{"formula": "LiRuRhSn", "sg": "F4̄3m, No. 216", "xc": "r2SCAN+rVV10", "volume [Å³ per atom]": 14.4}
{"formula": "Li₂BiTaO₆", "sg": "Pc, No. 7", "xc": "r2SCAN+rVV10", "volume [Å³ per atom]": 10.9}
{"formula": "Mn₂Cu", "sg": "C2/m, No. 12", "xc": "r²SCAN", "volume [Å³ per atom]": 13.4}
{"formula": "rhombohedral GeSe", "sg": "R3m", "xc": "r2SCAN+rVV10", "volume [Å³ per atom]": 22.9, "experimental value": "GeSe (Pnma): volume = 22.57 Å³/atom (diffraction)"}
{"formula": "Ir₅PtBeZnAl₄", "sg": "Imm2, No. 44", "xc": "r²SCAN", "volume [Å³ per atom]": 13.1}
{"formula": "B₃C₂N₃", "sg": "Cm, No. 8", "case": "NM calculation", "xc": "HSE", "volume [Å³ per atom]": 10.8}
{"formula": "Nb₅Cu₄Pb₅", "sg": "Cmmm, No. 65", "xc": "r2SCAN+U", "volume [Å³ per atom]": 20.4}
{"formula": "Cu₂Sc₂O₅", "sg": "Pna2₁, No. 33", "xc": "HSE", "volume [Å³ per atom]": 11.2, "experimental value": "volume = 11.26 Å³/atom (diffraction)"}